DFT results

With LDA, we obtain for SnV2Ti [P4_2/mmc, tetragonal] (remark: doubtful: it includes the strain energy of another functional's geometry) a heat of formation of -0.1 eV per atom.

Calculations on the (010) surface of Al2Si2O7 [C2/m] (8.1 Å film) with PBEsol yield a surface energy of 1.3 J/m^2.

With HSE06, we obtain for an iridium-for-niobium substitution (Ir_{Nb}) in fergusonite lanthanum niobate [C2/c, monoclinic] (1 in 4) (remark: doubtful) a substitution energy of 9.1 eV.

Calculations on a tin-for-platinum substitution (Sn_{Pt}) in MoPt2-type Pt2W (1 in 18) with r2SCAN yield a density of states within about 0.4 eV of the Fermi energy of 0.528 states/eV per atom.

Calculations on the (100) surface of ScAu3 [Pmmn] (7.2 Å film) with r2SCAN yield a density of states within about 0.2 eV of the Fermi energy of 0.355 states/eV per atom.

Calculations on IrPtGeSi3 [Cm, monoclinic] with SOGGA yield a mean atomic volume of 16 A^3/atom.

With HISS+SOC, we obtain for a (11-20)-oriented film of PtSrBaSi (about 11 Å thick (on the ordered crystal's own axes), with La for the outermost Ba) a calculated Eg of 0.0 eV.

Calculations on Sr2CaCu2 [P4/mbm] with PBEsol yield a density of states within about 0.4 eV of the Fermi energy of 0.632 states/eV per atom.

Calculations on a neutral Sb vacancy (site 2 of 6) in InGa7Sb8 [Pmm2] (32-atom cell, from the pure elements) with r2SCAN yield a formation energy of 2.7 eV.

Calculations on a (1 1 0)-oriented La4CSe3 surface [P2/c, monoclinic] (10.7 Å film) with r2SCAN yield a surface energy of 0.8 J/m^2.

With MACE-MPA-0 (machine-learned potential), we obtain for Co6Ti4ScMg [I4/mmm, tetragonal] a G_VRH of 59.59 GPa, a Hill Young's modulus EH of 156.2 GPa, a max. Γ phonon freq. (computed cell) of 304.5 cm^-1, an E_mix (ref. ScTi2Co3 and MgTi2Co3, both P4/mmm) of -9.866 meV atom⁻¹, a VRH Poisson's ratio of 0.311 and a speed of sound (longitudinal, polycrystalline) of 5.906 km/s.

With r2SCAN, we obtain for a (0 0 1)-oriented Sn4Ni2Pd surface [C2/m, monoclinic] (5.1 Å film) an avg. NN distance rNN of 2.558 Å, a slab thickness between the outermost nuclei of 3.280 Å and a smallest interatomic separation of 2.524 Å.

With r2SCAN, we obtain for TaCo6Ge6 [P6/mmm] a heat of formation of -0.1 eV per atom.

Calculations on Cr2AlInSe6 [Cm] with rev-vdW-DF2 yield a harmonic average of the effective mass of holes over crystal directions of 0.518 m₀, a maximum spin magnetic moment on a single atom of 2.967 μ_B and an E_mix (ref. CrAlSe3 and CrInSe3, both Cmc21) of 9.455 meV atom⁻¹.

With HSE06, we obtain for a (1 0 0)-oriented CuAgLaGe2 surface [I-4m2, tetragonal] (4.3 Å film) a calculated Eg of 0.0 eV.

With HSE06+D3, we obtain for a two-dimensional structure of Zr2Hf3S9Te [Cm, monoclinic] (1 layer) an avg. NN distance rNN of 2.554 Å, a vertical distance between the top and bottom atoms of 3.468 Å, an a-axis length of 3.670 Å and a length of lattice vector b of 31.74 Å.

With r2SCAN, we obtain for Au3Ca4Sb [I4/mmm, tetragonal] an a-axis length of 5.237 Å and a cell length c of 14.48 Å.

Calculations on the (100) surface of CaRh2Al2 [P4/mbm] (3.7 Å film) with BEEF-vdW yield a density of states within about 0.2 eV of the Fermi energy of 0.784 states/eV per atom.

With HSE06, we obtain for the (101) surface of BaRuP [P4/nmm] (3.7 Å film) a density of states within about 0.2 eV of the Fermi energy of 0.856 states/eV per atom.

With OFR2, we obtain for a neutral zirconium vacancy (V_{Zr}) (6-fold site) in Mo2Zr2C3 [R3m, rhombohedral] (28-atom cell, from the pure elements) (remark: doubtful: it includes the strain energy of another functional's geometry) a formation energy of 4.6 eV.

Calculations on a neutral nickel-on-palladium antisite defect (Ni_{Pd}) (next to 3 Ni and 9 Pd) in NiPd4 [R-3m, rhombohedral] (35-atom cell) with PBEsol yield a density of states within about 0.4 eV of the Fermi energy of 1.521 states/eV per atom, a spin polarization ratio near the Fermi energy of -35.63 %, a net spin magnetic moment per cell of 14.79 μ_B and a maximum spin magnetic moment on a single atom of 0.915 μ_B.

With EAM (force field), we obtain for NiPt5Fe4 [P4/mmm, tetragonal] a lowest ω_opt(Γ) (< 0 if imaginary) of 41.11 cm^-1.

Calculations on a (11-20)-oriented AlZn2Ba surface [R-3m, rhombohedral] (6.6 Å film) with r²SCAN+SOC yield a workfunction of 3.2 eV.

Calculations on a neutral Zr vacancy (next to 2 Y and 10 Zr) in YZr11 [P6/mmm] (36-atom cell, Zr-rich) with PET-MAD-S 1.6 (machine-learned potential) yield a formation energy of 1.9 eV.

With HSE06, we obtain for a (0 1 0)-oriented Ba6NO3F2 surface [C2/m, monoclinic] (17.6 Å film) a calculated Eg of 0.0 eV.

Calculations on a niobium-for-molybdenum substitution (Nb_{Mo}) in Mo2Sn2S7Te [Cm, monoclinic] (1 in 6) with r²SCAN+D3(BJ) (remark: doubtful: it includes the strain energy of another functional's geometry) yield a substitution energy of -1.1 eV.

With HSE06, we obtain for the (110) surface of Pt4PdCu4 [I4/mmm] (11.3 Å film) a calculated Eg of 0.0 eV.

Calculations on a mercury-for-silver substitution (Hg_{Ag}) (8-fold site) in AlZnAg2F7 weberite (1 in 8) with B3PW91 yield a calculated HOMO-LUMO gap of 1.410 eV, a net spin magnetic moment per cell of 0.986 μ_B and a maximum spin magnetic moment on a single atom of 0.507 μ_B.

Calculations on orthorhombic-I hafnium oxide with HISS+SOC yield a calculated minimum direct energy gap of 7.010 eV. As measured, HfO2 (monoclinic, P21/c) has a smallest direct gap of 5.61 eV (powder, 300 K, diffuse reflectance).

Calculations on substitutional carbon (C_{Sn}) in gray tin (tin) (1 in 32) with vdW-DF-cx yield a density of states within about 0.4 eV of the Fermi energy of 0.122 states/eV per atom.

Calculations on a (1 1 0)-oriented IrVNbTi surface [F-43m, cubic] (6.5 Å film) with LDA yield a calculated Eg of 0.0 eV.

Calculations on a (001)-oriented film of AgYS2 (about 12 Å thick (on the ordered crystal's own axes), with Se for the outermost S) with PBEsol yield a CBM depth below vacuum of 3.8 eV.